Compound	Space group	Functional	Remark	Result	experiment
monoclinic WCl4	No. 12	r²SCAN+rVV10	-	energy required to separate the solid into free neutral atoms 3.84 eV per atom	cohesive energy = 3.76 eV per atom (heats of formation)
pyromorphite (Pb5(PO4)3Cl)	-	PBE0	-	V/N 15.4 Å^3/atom	volume = 15.14 Å³/atom (diffraction)
triclinic NaYbP2S6	No. 2	PBE	-	formation energy per atom -0.80 eV per atom	-
calomel (HgCl)	-	vdW-DF3-opt2	without LO-TO splitting	top zone-centre optical mode 258 cm^-1	highest zone-centre phonon = 270 cm⁻¹ (A1g symmetric Hg-Cl stretch, Raman)
cubic KOs2O6	No. 227	HSEsol	-	m_spin(Os) 1.00 Bohr magnetons	-
chalcopyrite AgInSe2	-	vdW-DF-cx	-	a-axis lattice constant 6.113 Å; unit-cell parameter c 11.844 Å	a = 6.09 Å (298 K)
A15 Nb3Sn	No. 223	LAK	-	a-axis lattice constant 5.384 Å	a = 5.29 Å
triclinic La4Cu6MnS10	No. 2	PBE0	-	formation energy per atom -1.46 eV per atom	-